Simulation summary

| Formula | Symmetry | Functional | Remark | Result | measured |
|---|---|---|---|---|---|
| Ga3Zn3Ti | R-3m, rhombohedral | r2SCAN | - | volume per atom 16.5 Å^3/atom | - |
| Pd4Eu2LiSi3 | P-4m2, tetragonal | r2SCAN | - | Eu 5d contribution to N(EF) in states per eV per Eu atom 0.65; Eu 4f contribution to N(EF) in states per eV per Eu atom 1.04; Pd 4d contribution to N(EF) in states per eV per Pd atom 0.29; Si 3p contribution to N(EF) in states per eV per Si atom 0.70 | - |
| ZnCu12Ge3 | P4/mmm, tetragonal | r2SCAN | - | mean atoms-in-molecules (AIM) charge on Cu 0.01 e; mean atoms-in-molecules (AIM) charge on Zn 0.24 e; mean atoms-in-molecules (AIM) charge on Ge -0.11 e | - |
| BaZnCo2F8 | P-1 | r2SCAN+U | - | Pugh's ratio B/G 2.24; vl 4.29 km s⁻¹; shear-wave speed cs 2.27 km s⁻¹; vm 2.54 km s⁻¹; θ_Debye 311 K; minimum phonon thermal conductivity 0.83 W/m-K | - |
| Ga4Ru4Y3 | I-43m, cubic | r2SCAN | - | imaginary part of the interband dielectric function at 3 eV 17; imaginary part of the interband dielectric function at 5 eV 6.9 | - |
| SnAg14Mg | P4/mmm, tetragonal | r2SCAN | metallic, and in good metals electrons carry most of the heat | Pugh's ratio B/G 3.48; vl 3.71 km s⁻¹; shear-wave speed cs 1.69 km s⁻¹; vm 1.90 km s⁻¹; θ_Debye 217 K; minimum phonon thermal conductivity 0.58 W/m-K | - |
| NiRbCl3 | P6_3/mmc, hexagonal | r2SCAN+U | - | maximum sphere-projected spin moment 1.67 μB; relative energy of the lowest-lying non-altermagnetic spin structure (lowest altermagnet taken as zero) -1.0 meV per magnetic atom | ordered moment = 1.2 μB (for Ni, neutron diffraction) |
| AgTiZr2O | P4/mmm, tetragonal | r2SCAN | - | L* 78; a* (CIELAB colour) 3; CIE b* 1; C* 3 | - |
| PdLi2 | P6/mmm, hexagonal | r2SCAN | - | formation energy from the elements -0.34 eV/atom | - |
| Zn2AuZr2 | C2/m, monoclinic | r2SCAN | - | L* 78; a* (CIELAB colour) 2; CIE b* 3; C* 4 | - |
| GaTi2N | R3m, rhombohedral | r2SCAN | - | minimum titanium–nitrogen bond distance d_min 2.07 Å; minimum titanium–gallium bond distance d_min 2.77 Å | - |
| AgCu2Pd6 | P-6m2, hexagonal | r2SCAN | - | real part of the dielectric constant at a wavelength of 633 nm -9.6; imaginary permittivity ε″ at 633 nm 17 | - |